Simulation summary

At the PET-OMAD-S (machine-learned potential) level, Hf1 In1 Ir1 Mg1 [F4̄3m] shows a mean atomic volume of 17.5 Å3/atom.

According to DFT-PBEsol, Re1 V1 [Pm3̄m] (remark: without LO-TO splitting) has a highest phonon wavenumber at q = 0 (without LO–TO splitting) of 225 1/cm.

According to revTPSS, CaIrRuSi2 [I-4m2] has a mean atomic volume of 16.6 Å3/atom.

At the PET-OMat-S (machine-learned potential) level, ordered MgS₀.₂Se₀.₈ [Immm] shows a mean atomic volume of 20.3 Å3/atom.

At the SCAN level, La3CoSb [Pm-3m] shows an E_form of -0.59 eV/atom.

According to DFT-PBEsol, Cd4 S2 Se1 Te1 [Cm] has an electron effective mass m* of 0.07 mₑ.

According to DFT-PBEsol, As1 In6 P3 Sb2 [P3m1] (-0.5% uniaxial strain along [1-100]) (remark: without LO-TO splitting) has a highest phonon wavenumber at q = 0 (without LO–TO splitting) of 309 1/cm.

According to HSEsol+SOC, C2 Si1 Ti1 W2 [Cm] has a calculated band gap of 0.00 eV.

According to DFT-PBEsol, ZrV5C6 [P4/mmm] has a compression modulus of 292 GPa.

At the DFT-HSE06 level, Fe6 Ge1 Ni3 Si2 [Imm2] shows a calculated band gap of 0.00 eV.

According to DFT (LDA), delafossite copper gallium oxide [R3̄m] (+1.6% uniaxial strain along [0001]) has a lowest Γ-point phonon frequency excluding acoustic modes (imaginary reported as negative) of 135.4 1/cm, a mean electronic dielectric constant ε∞ of 6.052, a long-wavelength refractive index n∞ averaged over polarisation directions of 2.460 and an optical anisotropy Δn (ne − no) of -0.299.

According to MACE-MPA-0 (machine-learned potential), As2 Br1 I1 Zn4 [I4̄] (+1.6% biaxial strain in the (100) plane) has a mean atomic volume of 27.6 Å3/atom.

At the DFT-HSE06 level, H2 Rb2 S1 [C2/c] shows a calculated band gap of 4.25 eV.

At the DFT-PBEsol level, HfZr3C4 [I4/mmm] shows an electronic density of states near the Fermi level (within about 0.2 eV) of 0.144 states/eV per atom.

In the lab, HgS (F-43m) shows an optical gap of 0.54 eV (film, absorption edge from transmission and reflection). According to M06-SX, β-mercuric sulfide [F4̄3m] has a calculated band gap of 0.62 eV.

At the MEAM (force field) level, Co3 Fe8 Ni1 [C2/m] (remark: doubtful: the cell and its end members may not have kept one structure) shows an E_mix (ref. Fe₂Co and Fe₂Ni, both I4/mmm) of -1.339 meV atom⁻¹.

Measurements on Zr2Si (I4/mcm) find a band gap of 0 eV (tetragonal, metallic, no gap). According to HISS, Zr2Si [I4/mcm] has a calculated band gap of 0.00 eV.

According to DFT (LDA), Na2 Se4 Sn1 Zr1 [P2/m] has an E_form of -1.15 eV/atom.

At the HSEsol level, Au1 Ir1 Mo1 V1 [Pmmm] (remark: without LO-TO splitting) shows a highest phonon wavenumber at q = 0 (without LO–TO splitting) of 229 1/cm.

According to DFT-HSE06, Al3 As5 B1 Ga1 [R3m] (-2.25% biaxial strain in the (0001) plane, other dimensions held) has a lowest Γ-point phonon frequency excluding acoustic modes (imaginary reported as negative) of 50.42 1/cm.

At the DFT (LDA) level, Co7 Mn1 [Fm3̄m] shows an electronic density of states near the Fermi level (within about 0.2 eV) of 1.770 states/eV per atom, a spin polarization around the Fermi energy of 13.39 % and a largest atomic spin magnetic moment of 1.329 Bohr magnetons.

According to HISS, Mg2Pd2Sn [Immm] has a calculated band gap of 0.00 eV.

According to r2SCAN+D3(BJ), Se1 Te5 Ti3 [R3] has a mean atomic volume of 26.3 Å3/atom.

At the LDA+SOC level, CaMgBiH [P4/nmm] shows a mean atomic volume of 20.4 Å3/atom.